Calculated properties

OScSe2Y (space group P4/nmm) was studied in PBEsol, where its DOS within ~0.2 eV of EF equals 0.217 states/eV per atom, its modulus of rigidity (Hill average) equals 28.39 GPa, its modulus of elasticity (Hill average) equals 75.69 GPa, its elastic stiffness constant C11 equals 144.3 GPa, its elastic stiffness constant C12 equals 60.24 GPa and its elastic stiffness constant C13 equals 42.09 GPa.
Within r2SCAN, PbSiSn2 (space group C2) (fixed Sn2GeSi cell) is found to have a DOS within ~0.2 eV of EF of 0.024 states/eV per atom.
Within PBEsol, Zr4SeS (space group P-6m2) (remark: doubtful: the average over energy may be far from the value at the Fermi level itself, and can even change the other way) is found to have a DOS within ~0.2 eV of EF of 0.529 states/eV per atom.
Within r²SCAN+SOC, CuMo (space group P63/mmc) is found to have a DOS within ~0.2 eV of EF of 1.127 states/eV per atom and a mean Fermi velocity ⟨vF⟩ of 2.635 10⁵ m/s.
Al2CoY (space group Cmcm) (+1.5% axial strain along [100] at fixed cross-section) was studied in PBEsol, where its DOS within ~0.2 eV of EF equals 0.768 states/eV per atom, its E_strained − E_unstrained equals 2.021 meV per atom and its σ (uniaxial, tension positive) equals 2.491 GPa.
As2Os3 (space group P-3m1) (+4.5% shear deformation between [0001] and [11-20]) was studied in HISS, where its DOS within ~0.2 eV of EF equals 0.396 states/eV per atom, its E_strained − E_unstrained equals 12.29 meV per atom and its tangential stress equals 6.214 GPa.
Within HSE06, Hf2O (space group Pnnm) is found to have a DOS within ~0.2 eV of EF of 0.188 states/eV per atom.
ordered Al0.5Ga1.5NAs (space group P3m1) (under 4 GPa pressure) was studied in mTASK, where its DOS within ~0.2 eV of EF equals 0.054 states/eV per atom.
Within HSE06, FeB-type SiTi (+1.6% (100) biaxial strain, out-of-plane dimension fixed) is found to have a DOS within ~0.2 eV of EF of 0.190 states/eV per atom, an E_strained − E_unstrained of 8.920 meV per atom and an average in-plane normal stress (+ tensile, − compressive) of 5.917 GPa.
When In (I4/mmm) is measured, the plasma energy is 10.9 eV (unrestricted Drude plus two-Lorentz fit). Within vdW-DF-C09, In (space group I4/mmm) is found to have a DOS within ~0.2 eV of EF of 0.419 states/eV per atom, a mean Fermi velocity ⟨vF⟩ of 15.76 10⁵ m/s, an isotropically averaged Drude plasma energy of 10.32 eV, an intraband plasma energy for polarisation parallel to the basal plane of 10.34 eV, an ωp ∥ c of 10.29 eV and a ρ × λ (directional average) of 7.465 10⁻¹⁶ Ω m².
ZnCo2In (space group P4/mmm) was studied in LDA, where its DOS within ~0.2 eV of EF equals 0.729 states/eV per atom and its mean Fermi velocity ⟨vF⟩ equals 2.912 10⁵ m/s.
Within HSE06, Ti2Ta3 (space group R-3m) is found to have a DOS within ~0.2 eV of EF of 1.303 states/eV per atom.
CaMnRhP2 (space group I-4m2) (-0.5% uniaxial strain along [100]) was studied in PBEsol, where its DOS within ~0.2 eV of EF equals 0.433 states/eV per atom, its E_strained − E_unstrained equals 0.281 meV per atom and its σ (uniaxial, tension positive) equals -1.202 GPa.
Within r2SCAN, LaY3Sb2Se2 (space group Pm) (-1.5% biaxial strain in the (100) plane) is found to have a DOS within ~0.2 eV of EF of 0.397 states/eV per atom, an E_strained − E_unstrained of 4.092 meV per atom and an average in-plane normal stress (+ tensile, − compressive) of -1.571 GPa.
Within HSEsol, Ti2CuPd5 (space group I4/mmm) (-2.4% biaxial strain in the (001) plane) is found to have a DOS within ~0.2 eV of EF of 0.273 states/eV per atom, a spin polarization P close to the Fermi level of 80.15 %, a highest spin magnetic moment among all atomic sites of 0.597 Bohr magnetons, an E_strained − E_unstrained of 13.47 meV per atom and an average in-plane normal stress (+ tensile, − compressive) of -6.829 GPa.
As2BaCu2 (space group P4/nmm) was studied in LDA (VWN), where its DOS within ~0.2 eV of EF equals 0.383 states/eV per atom.
Ir3Sc (space group Pm-3m) (fixed TiIr3 cell) was studied in r2SCAN, where its DOS within ~0.2 eV of EF equals 0.917 states/eV per atom and its mean Fermi velocity ⟨vF⟩ equals 4.363 10⁵ m/s.
MgTaZr (space group Cmme) was studied in TM, where its DOS within ~0.2 eV of EF equals 0.983 states/eV per atom.
CGeSi (space group P3m1) (under 3 GPa pressure) was studied in HSE06, where its DOS within ~0.2 eV of EF equals 0.151 states/eV per atom.
Within MS2, Pd2CuAl4 (space group P4/mmm) is found to have a DOS within ~0.2 eV of EF of 0.279 states/eV per atom.
Within HSE06, Cu3P2 (space group P-4m2) is found to have a DOS within ~0.2 eV of EF of 0.307 states/eV per atom.
Within rVV10, NbReSeTe3 (space group P3m1) (remark: doubtful: two programs disagree under rVV10) is found to have a DOS within ~0.2 eV of EF of 0.833 states/eV per atom and a highest spin magnetic moment among all atomic sites of 0.247 Bohr magnetons.
Al2CaGaSi (space group I4mm) was studied in LDA+U, where its DOS within ~0.2 eV of EF equals 0.441 states/eV per atom.
Ag4CaPd (space group F-43m) (-1% (111) biaxial strain) was studied in LDA, where its DOS within ~0.2 eV of EF equals 0.269 states/eV per atom.